DFT results

Experiment gives bulk Y3Co (Pnma) a band gap of 0 eV (a metal, no gap). With hybrid DFT (HSE06), we obtain for the (001) face of orthorhombic Y3Co in Pnma, no. 62 (12.3 Å film) a calculated band gap of 0.00 eV.
Calculations on a neutral vacancy on the Sb sublattice (V_Sb) in cubic Ca3SbBr3 in Pm-3m, no. 221 (28-atom cell, from the pure elements) with DFT (LDA) (remark: doubtful: it includes the strain energy of another functional's geometry) yield an E_form of 4.08 eV.
Calculations on the (100) face of orthorhombic Ag2TeS in Cmc21, no. 36 (4.4 Å film) with DFT (r2SCAN) yield a surface energy γ of 0.25 J/m2.
With vdW-DF3-opt2, we obtain for Te on the P site (Te_P) in monoclinic MoPAs in C2/m, no. 12 (1 in 12) a density of states within about 0.4 eV of the Fermi energy of 0.362 states/eV per atom.
With hybrid DFT (HSE06), we obtain for the (0001) face of hexagonal Ti3AsSe3 in P63/m, no. 176 (8.8 Å film) a workfunction of 4.44 eV.
With hybrid DFT (HSE06), we obtain for monoclinic lanthanum lutetium oxide in C2/m, no. 12 an incompressibility of 129 GPa.
Calculations on the (110) surface of Co8Si in I4/mmm (15.6 Å film) with DFT-PBEsol yield a density of states within about 0.2 eV of the Fermi energy of 1.167 states/eV per atom, a spin polarisation near the Fermi level of -61.58 % and a largest single-site spin moment (m_max) of 1.662 Bohr magnetons.
Experiment gives undoped ScCuO2 (3-layer polytype, R-3m) an optical gap of 3.88 eV (powder, UV-vis absorption spectra). With LC-ωPBE, we obtain for As substituting for O in delafossite ScCuO2 in R-3m (12.5% As) (remark: doubtful) a calculated maximum gap around the Fermi energy of 5.255 eV.